Q: What does DFT-r2SCAN give for Au2Nb2Sr [No. 139]?
A: The volume is 22 Å³/atom.

Task: estimate the DFT-HSE06 result for AlCu2InNb8 [No. 89].
Answer: bulk modulus 171 GPa

Q: What does Stillinger-Weber (force field) give for CdHg6Se7 [No. 160]?
A: The bulk modulus is 52 GPa.

Task: estimate the DFT-PBEsol result for B3Ga2P5 [No. 44].
Answer: shear modulus (Hill average) 93.49 GPa, Young's modulus (Hill average) 223.6 GPa, Poisson's ratio (Hill average) 0.196, Vickers hardness (empirical estimate) 14.12 GPa, longitudinal speed of sound in a polycrystal 8.130 km/s and transverse speed of sound in a polycrystal 5.000 km/s

Task: estimate the DFT-r2SCAN result for vanadium diboride [No. 166] (on the lattice of WB2).
Answer: mean distance to the nearest neighbour 1.955 Å and mean distance from the V site to its 8 nearest neighbours 2.312 Å

Q: What does DFT-HSE06 give for V2TaSn [Cmcm]?
A: The calculated band gap is 0.0 eV.

Task: estimate the DFT-HSE06 result for Ga4AlN5 [I-4].
Answer: calculated band gap 3.5 eV
Measurements on Al0.2Ga0.8N (alloy, P63mc) find a band gap of 3.81 eV (film, photoluminescence peak).

Task: estimate the DFT-r2SCAN result for CdHgTe2 [No. 160].
Answer: lowest optical phonon at the zone centre (negative if imaginary) 18.20 cm⁻¹

Q: What does PET-OMAD-S (machine-learned potential) give for TaNi2In [Fm-3m]?
A: The shear modulus (Hill average) is 54.17 GPa, the Young's modulus (Hill average) is 148.1 GPa, the elastic constant C11 is 219.1 GPa, the elastic constant C12 is 168.4 GPa, the elastic constant C44 is 89.53 GPa and the Poisson's ratio (Hill average) is 0.367.

Q: What does DFT-r2SCAN give for AlCd2CuS4 [No. 82] (on the lattice of CuHg2AlS4) (remark: without LO-TO splitting)?
A: The highest zone-center phonon frequency is 427 cm-1.

Q: What does DFT-r2SCAN give for AlCu [No. 65]?
A: The density of states within about 0.4 eV of the Fermi level is 0.270 states/eV per atom.

Task: estimate the DFT-r2SCAN result for Ru2Rh [P-6m2] (remark: without LO-TO splitting).
Answer: highest zone-center phonon frequency 264 cm-1

Q: What does MACE-MPA-0 (machine-learned potential) give for AsIn3N2 [No. 36]?
A: The formation energy is 0.0 eV/atom.

Task: estimate the HSE06+D3 result for bismuth selenobromide [No. 11].
Answer: calculated band gap 1.8 eV
In the lab, BiSeBr (Pnma) shows an optical gap of 1.5 eV (light polarised E parallel to c).

Task: estimate the DFT-HSE06 result for Al2MnY [No. 63].
Answer: density of states within about 0.2 eV of the Fermi level 0.383 states/eV per atom, spin polarisation near the Fermi level -50.64 % and largest spin moment on one atom 4.214 μB

Q: What does DFT-r2SCAN give for BiS4Sb3Sc4 [No. 107]?
A: The formation energy is -1.4 eV/atom.

Task: estimate the PBEsol+U result for LiLu2O3H [Immm].
Answer: mean electron effective mass 0.40 m_e

Q: What does MS-PBEl give for Mo2Si3Ti [No. 38] (-1.5% uniaxial strain along [010])?
A: The volume is 14 Å³/atom.

Task: estimate the r2SCAN+D4 result for CdMgSSe2Zn [No. 9].
Answer: volume 24 Å³/atom

Task: estimate the PET-OMat-S (machine-learned potential) result for Ru2TaZr [No. 123].
Answer: elastic constant C44 59.66 GPa, Poisson's ratio (Hill average) 0.371, longitudinal speed of sound in a polycrystal 4.800 km/s, transverse speed of sound in a polycrystal 2.175 km/s and elastic Debye temperature 285.4 K

Q: What does DFT-PBEsol give for KNaSe [No. 129]?
A: The bulk modulus is 22 GPa.

Q: What does HISS give for FeMn4 [I4/m] (at 8 GPa) (remark: doubtful: the run may have ended in a false, metastable or unconverged electronic or spin state)?
A: The density of states within about 0.4 eV of the Fermi level is 0.510 states/eV per atom and the largest spin moment on one atom is 4.444 μB.

Task: estimate the evGW0@r2SCAN result for KB3S5 [P1] (-1.2% uniaxial strain along [010]).
Answer: calculated smallest direct gap 4.648 eV

Q: What does PBEsol+DMFT give for AlB2-type manganese diboride [No. 191] (-0.75% uniaxial strain along [1-100])?
A: The largest lasting moment of a d shell in the paramagnet is 1.787 μB and the largest instantaneous moment of a d shell is 2.480 μB.